Compound; Symmetry; Case; Functional; Remark; Result; experimental value
alpha-PbO2-type calcium dichloride; -; -; r²SCAN+D3(BJ); -; computed bandgap 6.19 eV; CaCl2 (Pnnm): band gap = 10.5 eV (single crystal, XPS and quantum yield)
Pb3S2Se; Cmcm; -; GGA-PBEsol; doubtful; "length of lattice vector a 13.81 angstrom; unit cell dimension b 9.328 angstrom"; -
ScSb; P63/mmc; -; r2SCAN meta-GGA; -; D(E) averaged from about 0.2 eV below to about 0.2 eV above E_F 0.091 states/eV per atom; -
InAuAs₂; P2/m; -; DFT-LDA; doubtful: it includes the strain energy of another functional's geometry; enthalpy of formation -0.05 eV per atom; -
MgIn2GeO6; R-3; -; GGA-PBEsol; -; cell volume per atom 11.0 A^3/atom; -
In5N4Sb; R3m; -; MACE-MPA-0 (machine-learned potential); -; cell volume per atom 20.4 A^3/atom; -
Ru₂GeAl; P4/mmm; -; HSE06 hybrid DFT; without LO-TO splitting; highest-frequency Γ mode without LO–TO splitting 360 cm-1; -
Ta4ZrTi3Si4; C2/m; -; PET-OMat-S (machine-learned potential); -; enthalpy of formation -0.51 eV per atom; -
ZrRuFeSn; F-43m; -; MACE-MPA-0 (machine-learned potential); -; incompressibility 179 GPa; -
Y₃Zn; P4/mmm; -; DFT-LDA; -; cell volume per atom 25.1 A^3/atom; -
Rb₂GeCl₂Br₄; C2/m; -; PET-MAD-S 1.6+D3(BJ) (machine-learned potential); doubtful; lowest optical-branch frequency at the BZ center (negative for an imaginary mode) 28.48 cm-1; -
ordered SnW₀.₅Mo₀.₅Se₄; P3m1; -; v2-sregTM; -; D(E) averaged from about 0.4 eV below to about 0.4 eV above E_F 0.204 states/eV per atom; -
Na₂ZnO₂; Ibam; -; SevenNet-0 (machine-learned potential); without LO-TO splitting; highest-frequency Γ mode without LO–TO splitting 480 cm-1; -
Li₂BeSnS₄; I-4; -; r2SCAN meta-GGA; -; cell volume per atom 19.7 A^3/atom; -
Cs₂SnCd₂Te₄; C2/m; -; HSE06 hybrid DFT; -; lowest optical-branch frequency at the BZ center (negative for an imaginary mode) 14.51 cm-1; -
SrCaBi2F10; C2; -; PET-MAD-S 1.6+D3(BJ) (machine-learned potential); doubtful: the cell and its end members may not have kept one structure; SrBiF₅–CaBiF₅ mixing energy (C2/c endmembers as reference) 2.000 meV per atom; -
AlZr₃; Pmm2; constrained to the MgZr₃ lattice; HSE06 hybrid DFT; -; computed bandgap 0.00 eV; unstrained AlZr3 (Pm-3m): band gap = 0 eV (a metal, no gap)
cadmium(II) selenide (CdSe); C2/m; -; r2SCAN meta-GGA; -; highest phonon frequency at q = 0 for the cell used in the calculation 165.1 cm-1; -
InGaAlN₃; P6₃mc; -; GGA-PBEsol; doubtful; "average electronic part of the relative permittivity 6.351; n_avg (long-wavelength limit, mean over directions) 2.520"; -
CaNiIn2; Cmcm; -; GGA-PBEsol; -; enthalpy of formation -0.41 eV per atom; -
LaAuSe₂; Pnnm; -; BEEF-vdW; -; cell volume per atom 29.6 A^3/atom; -
CSi₃; P-4m2; -; GGA-PBEsol; -; "D(E) averaged from about 0.2 eV below to about 0.2 eV above E_F 0.157 states/eV per atom; mean Fermi speed 4.065 10⁵ m/s"; -
L12 TiPd3; Pm-3m; -; SevenNet-l3i5 (machine-learned potential); without LO-TO splitting; highest-frequency Γ mode without LO–TO splitting 213 cm-1; -
ordered RbAl₀.₂₅Ga₀.₇₅Si₀.₅Ge₀.₅; Imm2; -; r2SCAN meta-GGA; -; lowest optical-branch frequency at the BZ center (negative for an imaginary mode) 46.26 cm-1; -
SO2; Aea2; -; PBEsol+D3(BJ); -; computed bandgap 2.42 eV; -
L12 Pt₃Cd; -; -; DFT-LDA; -; cell volume per atom 15.5 A^3/atom; -
Au₃Cu; Pm-3m; under uniaxial strain of -3% in the [111] direction; HSE06 hybrid DFT; -; cell volume per atom 16.2 A^3/atom; unstrained Au3Cu (Pm-3m): volume = 17.07 Å³/atom (diffraction)
TiRu₂RhAl₂; P4mm; -; HSE06 hybrid DFT; -; computed bandgap 0.00 eV; -
CsRb₂At₃; P-3m1; -; r2SCAN meta-GGA; -; ε(0) 5.1; -
PbCdSn₂Se₄; P2/m; under uniaxial strain of -1.5% in the [100] direction; HISS; -; cell volume per atom 26.3 A^3/atom; -
BaPdO₃; C2/m; -; GGA-PBEsol; without LO-TO splitting; highest-frequency Γ mode without LO–TO splitting 589 cm-1; -
RuRhPtAl3; Amm2; +1.5% biaxial strain in the (001) plane; r2SCAN meta-GGA; -; lowest optical-branch frequency at the BZ center (negative for an imaginary mode) 108.5 cm-1; -